* palladium bismuth antimonide PdBiSb (P-1): DFT-PBE volume per atom 24.9 Å³/atom
* Zr2TiSnN4Cl4 (Fmm2): PET-MAD-S 1.6+D3(BJ) (machine-learned potential) volume per atom 19.2 Å³/atom
* Pb2Ti2O5S (Amm2): SevenNet-0 (machine-learned potential) volume per atom 15.9 Å³/atom
* tantalum niobium vanadium nitride TaNb2V3N6 (Amm2): PET-OMAD-S (machine-learned potential) volume per atom 9.4 Å³/atom
* alpha-cristobalite SiO2 (P4_32_12): DFT-PBEsol volume per atom 14.7 Å³/atom; vs experimental value: volume = 14.40 Å³/atom (338 K, diffraction)
* rhenium chromium molybdenum oxide Re2CrMoO12 (I4/mmm): DFT-r2SCAN volume per atom 12.9 Å³/atom
* scandium indium gallium oxide ScInGa2O6 (R3): vdW-DF-cx volume per atom 11.2 Å³/atom
* Si2CGe (P3m1): MACE-MPA-0 (machine-learned potential) (remark: doubtful: it relaxed to a cell whose proportions differ from the given one's by over 8%) volume per atom 14.7 Å³/atom
* ordered BaSi0.5Ge0.5O3 (P2_1): MACE-MPA-0 (machine-learned potential) volume per atom 17.3 Å³/atom
* Nb-Co-Sn compound NbCoSn (F-43m): DFT-PBEsol volume per atom 17.0 Å³/atom; vs experimental value: volume = 17.53 Å³/atom (diffraction)
* cobalt platinum silicide CoPt3Si4 (Pm): DFT-PBEsol volume per atom 14.0 Å³/atom
* ordered Zr0.5Ti0.5O2 (Pmn2_1): DFT-PBE volume per atom 19.3 Å³/atom
* TiSiO4 (P321): MACE-MPA-0 (machine-learned potential) volume per atom 19.1 Å³/atom
* Sn3Ge4Si3 (Cm): GFN1-xTB (tight binding) volume per atom 25.8 Å³/atom
* Nb-W compound NbW (Cmmm): DFT-PBEsol volume per atom 16.4 Å³/atom
* indium aluminum gallium nitride In3Al2GaN6 (Cm): PBE+D3(BJ) volume per atom 13.2 Å³/atom